DFT results

Formula & Symmetry & Case & lab value & Theory & Remark & Result \\
\hline
NbPO$_{5}$ & P4/nmm & - & - & hybrid DFT (HSE06) & - & theoretical max. energy gap near E$_{F}$ 4.826 eV; theoretical gap between the highest occupied and lowest unoccupied levels 4.826 eV \\
double perovskite NbScBa$_{2}$O$_{6}$ & - & - & - & DFT-PBEsol & - & theoretical max. energy gap near E$_{F}$ 2.758 eV; theoretical gap between the highest occupied and lowest unoccupied levels 2.758 eV \\
GeSi$_{2}$ & P3m1 & - & - & DFT (r2SCAN) & - & theoretical max. energy gap near E$_{F}$ 0.306 eV; theoretical gap between the highest occupied and lowest unoccupied levels 0.306 eV \\
Ge$_{3}$Si$_{3}$N$_{8}$ & R3 & substitutional Se impurity at the N site (Se$_{N}$) (next to 3 Ge), site fraction 1/16 & - & DFT-PBEsol & - & theoretical max. energy gap near E$_{F}$ 1.435 eV; theoretical gap between the highest occupied and lowest unoccupied levels 0.000 eV \\
Al$_{2}$Ga$_{3}$InN$_{6}$ & P3m1 & substitutional Ge impurity at the N site (Ge$_{N}$) (site 3 of 6), site fraction 1/18 & - & HSE06+D3(BJ) & doubtful: differences from other cells or methods may come from unequal k-meshes, smearings or other settings & theoretical max. energy gap near E$_{F}$ 0.727 eV; net magnetic moment of the simulation cell (spin only) 0.013 μB; largest local magnetic moment (spin contribution) 0.002 μB \\
rock-salt BaS & Fm$\bar{3}$m & substitutional La impurity at the Ba site (La$_{Ba}$), doped with 25% lanthanum & undoped BaS (rock salt, Fm-3m): band gap = 3.78 eV (indirect) & hybrid DFT (HSE06) & - & theoretical max. energy gap near E$_{F}$ 2.141 eV; theoretical gap between the highest occupied and lowest unoccupied levels 0.000 eV \\
LuYCl$_{6}$ & - & ultrathin sheet & - & HSE03 & - & theoretical max. energy gap near E$_{F}$ 6.385 eV; theoretical gap between the highest occupied and lowest unoccupied levels 6.385 eV \\
GaAl$_{3}$O$_{6}$ & R3 & substitutional Hg impurity at the Ga site (Hg$_{Ga}$), site fraction 1/4 & GaAl3O6 (alloy, R-3c): band gap = 7.88 eV (film, XPS energy-loss onset) & revPBE & - & theoretical max. energy gap near E$_{F}$ 3.343 eV; theoretical gap between the highest occupied and lowest unoccupied levels 0.000 eV \\
coesite (SiO$_{2}$) & - & - & SiO2 (quartz, P3121): band gap = 9.0 eV (approximate) & HSE06@PBE & - & theoretical max. energy gap near E$_{F}$ 7.429 eV; theoretical gap between the highest occupied and lowest unoccupied levels 7.429 eV \\
InGaSe2 & P-6m2 & - & - & HSE06@PBE & - & theoretical max. energy gap near E$_{F}$ 1.147 eV; theoretical gap between the highest occupied and lowest unoccupied levels 1.147 eV \\
Hf2ZrTiO8 & I-42m & neutral O vacancy (4-fold site), 24-atom cell & - & HSEsol & - & theoretical max. energy gap near E$_{F}$ 3.074 eV; theoretical gap between the highest occupied and lowest unoccupied levels 1.651 eV \\
Ge3Si7 & Cm & - & Si0.70Ge0.30 (alloy, amorphous): optical gap = 1.5 eV (film, hydrogenated (a-Si1-xGex:H)) & GFN1-xTB (tight binding) & - & theoretical max. energy gap near E$_{F}$ 0.401 eV; theoretical gap between the highest occupied and lowest unoccupied levels 0.401 eV \\